Computed values

Measurements on GeO2 (P42/mnm) find a band gap of 4.68 eV (rutile, 10 K, optical absorption). HSE06@PBE gives argutite (germanium dioxide) a calculated VBM–CBM gap of 3.42 eV.

DFT (PBEsol) predicts that the (11-20) surface of ScGaZnO4 (space group R3m) (8.2 Å film) has an average nearest-neighbor distance ⟨d_NN⟩ of 1.926 Å, a slab thickness between the outermost nuclei of 6.775 Å and a smallest interatomic separation of 1.851 Å.

PET-OMAD-S+D3(BJ) (machine-learned potential) gives an atomically thin sheet of TaInS₂Se₂ (space group Pm) (3 layers thick) an energy of cleavage of 0.74 J m-2.

DFT-LDA gives NiCoHfSi₂ (space group C2/m) a formation enthalpy of -0.84 eV/atom.

HSE06@PBE predicts that the (110) surface of GeSi3 (space group Pmma) (6.9 Å film, hydrogen-capped) has a calculated VBM–CBM gap of 2.53 eV.

DFT (PBEsol) gives the Zn₃S₂Se(010) surface (space group Imm2) (thickness t = 5.8 Å) an electron affinity (EA) of 3.74 eV.

When Al2O3 (amorphous) is measured, the electron affinity is 3 eV. HSE06 hybrid DFT gives the Rh2O3(II)-type alumina(010) surface (thickness t = 9.6 Å) an electron affinity (EA) of 3.39 eV.

r2SCAN meta-GGA gives the point defect Ag_Li in rock-salt lithium chloride (space group Fm3̄m) (on 1 of 27 sublattice sites) a cell length a of 5.139 Å, an average nearest-neighbor distance at the 6-coordinate dopant site of 2.688 Å and a volume change per atom of 1.547 %.

PBEsol+SOC gives a (001) thin film of Au₂Sc (~13 Å thick, outermost Au replaced by Li) a vacuum work function of 3.05 eV.

PBEsol+D3(BJ) predicts that HgCdPCl (space group R3m) has a calculated VBM–CBM gap of 0.00 eV.

PET-OMat-S+D3(BJ) (machine-learned potential) predicts that the neutral point defect V_O (site 3 of 3) in silica (space group Ima2) (supercell of 36 atoms, under silicon-rich conditions) has an E_form of 1.17 eV.

SevenNet-l3i5+D3(BJ) (machine-learned potential) gives Y₄AsO₄Cl (space group P2/m) a K_0 of 106 GPa.

DFT (PBE) gives the (110) surface of In2AgSn (space group P4/mmm) (7.0 Å film) a vacuum work function of 4.01 eV.

DFT (PBEsol) gives the InBAs₂(112̄0) surface (space group R3m) (thickness t = 3.8 Å) a calculated VBM–CBM gap of 1.14 eV.

PBE+D3(BJ) predicts that Au₅Sb (space group R32) (remark: doubtful) has a N(E) within ~0.4 eV of E_F of 0.295 states/eV per atom.

rVV10 predicts that the L10 FeNi(110) surface (thickness t = 10.7 Å) has a calculated VBM–CBM gap of 0.00 eV.

SevenNet-0 (machine-learned potential) gives NiPdFeMn (space group P4mm) a lowest Γ-point phonon frequency excluding acoustic modes (imaginary reported as negative) of 89.00 1/cm.

SevenNet-l3i5+D3(BJ) (machine-learned potential) predicts that the point defect N_O (2-fold site) in ZrHfSr₂O₆ (space group I4/m) (on 1 of 18 sublattice sites) has an energy of substitution of 5.18 eV.

PET-OMat-S (machine-learned potential) predicts that the (11-20) surface of CdZnSSe (space group P3m1) (8.1 Å film) has a surface energy per unit area of 0.27 J m-2.

DFT (PBEsol) predicts that the rutile tin dioxide(110) surface (thickness t = 6.8 Å) has a surface energy per unit area of 1.03 J m-2.

HSEsol predicts that the Al₂PAs(112̄0) surface (space group R3m) (thickness t = 11.9 Å) has an ionization potential (IP) of 5.99 eV.

Experimentally, MnSi (P213) has a volume of 11.84 Å³/atom (diffraction). SevenNet-0 (machine-learned potential) gives B20 MnSi (space group P213) a volume per atom of 11.6 A^3/atom.

r²SCAN+rVV10 predicts that the point defect Sb_S (site 2 of 4) in ReMo₃S₈ (space group Imm2) (6.25% Sb doping) (remark: doubtful) has a N(E) within ~0.4 eV of E_F of 0.142 states/eV per atom.

DFT (PBEsol) gives the iron tetraboride(010) surface (space group Pnnm) (thickness t = 7.9 Å) a surface energy per unit area of 3.94 J m-2.

PBE+D3(BJ) gives a neutral S-on-Mo antisite in NbMo2SnS8 (space group P-6m2) (36-atom cell, from the pure elements) an E_form of 5.51 eV.

HSEsol predicts that the point defect P_As (site 5 of 6) in AlIn₅As₆ (space group Cm) (on 1 of 18 sublattice sites) has a calculated largest E_g near the Fermi energy of 0.631 eV and a calculated HOMO-LUMO gap of 0.631 eV.

DFT (PBEsol) predicts that TiHfSr₂O₆ (space group P4mm) has an average electron effective mass of 0.64 mₑ.

DFT (PBEsol) predicts that TiHfN₂ (space group P6̄m2) has a cell length a of 3.028 Å, a unit cell dimension c of 5.221 Å, a ρ_calc of 10.19 g/cm3, an average nearest-neighbor distance ⟨d_NN⟩ of 2.167 Å and a smallest interatomic separation of 2.153 Å.

HSEsol gives the (100) surface of Ga5As2Sb3 (space group Imm2) (6.3 Å film) an electron affinity (EA) of 4.56 eV.

DFT (PBE) gives the neutral point defect V_Te in a sheet of WSeTe (36 atoms per supercell) a thickness d from the bottommost to the topmost atom of 3.748 Å, an average nearest-neighbor outward relaxation at the defect site of -0.100 Å and a largest atomic shift in the host crystal of 0.221 Å.

DFT (PBEsol) gives the neutral point defect Si_C (next to 2 C and 2 Si) in C₃Si (space group P4̄m2) (+1% biaxial (001) strain, 32-atom supercell, Si-rich conditions) an E_form of 3.39 eV.

DFT (PBEsol) predicts that the (100) surface of Ni2InSb (space group Pmn21) (5.7 Å film) has a N(E) within ~0.2 eV of E_F of 0.609 states/eV per atom.